[PBE] HfTi2N3 (space group I4/mmm), B substituting for N (next to 4 Hf and 2 Ti), 1 in 15 (remark: doubtful: it includes the strain energy of another functional's geometry): substitution energy E_sub = 2.93 eV
[PBE] (100) La2Sb surface (space group I4/mmm, no. 139), 6.9 Å thick: computed band-gap energy = 0.00 eV [measured: bulk La2Sb (I4/mmm): band gap 0 eV (a metal, no gap)]
[r2SCAN] (100) MoPtNi surface (space group Imm2, no. 44), 6.7 Å thick: work function Φ = 4.78 eV
[PBE] BaCaSi4 (space group C2221), (110) surface, 19.5 Å film: mean density of states in a window of roughly ±0.2 eV centred on EF = 0.268 states/eV per atom